TiTa2Ru4Al (P4/mmm, tetragonal), (110)-oriented surface, slab thickness = 4.4 Å / r²SCAN / average DOS within approximately ±0.2 eV of the Fermi level 0.666 states/eV per atom
CuGaTe2 (P3m1, trigonal) / PBEsol / second-order elastic constant C33 108.3 GPa / second-order elastic constant C44 17.39 GPa / ν_VRH 0.352 / isotropic aggregate V_P 3.587 km/s / transverse acoustic velocity v_T in polycrystalline form 1.714 km/s / Debye temperature derived from elastic moduli 191.4 K; vs experimental value: CuGaTe2 (I-42d): longitudinal speed of sound = 3.985 km/s (polycrystal, ultrasonic pulse-echo), transverse speed of sound = 2.072 km/s, Debye temperature = 229 K (from elastic constants, from speeds of sound)
CaY2Se4 (Imma, orthorhombic) / HSE06 / lattice parameter a 8.288 Å / b 8.341 Å / lattice constant c 11.49 Å / ρ_calc 4.465 g/cm³ / avg. NN distance r_NN 2.859 Å / closest atom–atom distance 2.829 Å; vs experimental value: CaY2Se4 (Yb3Se4 type): density = 4.47 g/cm³ (X-ray)
Cd2Zn6S5Se3 (P3m1, trigonal) / HSE06 / lattice parameter a 3.974 Å / lattice constant c 26.26 Å